DFT results

Crystal, Symmetry, Case, Functional, Vacuum work function [eV], measured
trigonal Sc10Ge6C (10-11) surface, P-31m, "outermost layer Ge, subsurface Sc and Sc", r²SCAN, 4.06, -
CaB4, P4/mbm, "(001) surface, ending in 2 Ca over B", r²SCAN, 2.42, -
L12 Ru3Nb (110) surface, -, "outermost layer half a layer of Ru, subsurface NbRu", r²SCAN, 4.27, -
PtHg4, Im-3m, "(211) surface, ending in PtHg2 over 2 Hg", r²SCAN, 4.49, -
Ti3Ta3Si4, Amm2, "(011) surface, ending in Ta over Si and Ta", r²SCAN, 3.60, -
cubic Ti3TaC4 (titanium tantalum carbide), Pm-3m, "(100) face, outermost layer Ti2C2, subsurface TiTaC2", r²SCAN, 4.12, -
hexagonal Ba2Zn2Bi2O (barium zinc bismuth oxide), P6_3/mmc, "(0001) face, outermost layer Zn, subsurface Bi", r²SCAN+rVV10, 4.84, -
tetragonal Fe-Co compound FeCo3 (110) surface, P4/mmm, "outermost layer FeCo3, subsurface FeCo3", r²SCAN, 4.88, -
orthorhombic NbV2S (niobium vanadium sulfide), Cmcm, "(001) face, outermost layer V, subsurface V", r²SCAN, 4.03, -
tetragonal Y-Ni-Ru compound Y2NiRu (102) surface, P4/mmm, "outermost layer Y2NiRu, subsurface Y2NiRu", r²SCAN, 3.46, -
MnP-type IrSi (100) surface, Pnma, "outermost layer half a layer of Ir, subsurface Si", r²SCAN, 4.12, IrSi (Pnma): work function 5.08 eV (photoemission in UHV)
cubic Cr-Co compound Cr3Co (110) surface, Pm-3n, "outermost layer half a layer of Cr, subsurface Cr and Co", r²SCAN, 3.80, -
Heusler MnRu2Ge (111) surface, -, "outermost layer Ru, subsurface Mn", r²SCAN, 4.52, -
HfZrMnRh, P4mm, "(100) surface, ending in MnRh over HfZr", r²SCAN, 4.12, -
cubic Ti-Co-Pt-Zn compound TiCoPtZn (100) surface, F-43m, "outermost layer half a layer of TiZn, subsurface CoPt", r²SCAN, 3.60, -
cubic EuF2 (110) surface, -, "outermost layer half a layer of EuF2, subsurface EuF2", r²SCAN, 1.99, -
Hf6NiSb2, P-62m, "(11-20) surface, ending in 2 Hf over NiSb2", r²SCAN, 3.26, -
Sr6Pt(CN2)2N3, P21212, "(110) surface, ending in Sr over N, Sr, N and 2 N", r²SCAN, 2.05, -
tetragonal Ti-In compound Ti2In5 (100) surface, P4/mbm, "outermost layer half a layer of In, subsurface In and Ti", r²SCAN, 4.14, -
hexagonal La5Ge3 (lanthanum germanide), P6_3/mcm, "(0001) face, outermost layer 2 La, subsurface La3Ge3", r²SCAN, 2.13, -
tetragonal Pt5GaP (platinum gallium phosphide), P4/mmm, "(001) face, outermost layer half a layer of P, subsurface 2 Pt", r²SCAN, 5.62, -
Nb4NiSi, P4/mcc, "(001) surface, ending in half a plane of NiSi over 4 Nb", r²SCAN, 4.36, -
Cu2ZnGeTe4, I-42m, "(112) surface, ending in 2 Te over 2 Te and Cu2ZnGe", r²SCAN+rVV10, 5.68, -
Sc8C4N, R-3m, "(10-11) surface, ending in half a plane of Sc over 2 C, 4 Sc and C2N", r²SCAN, 3.00, -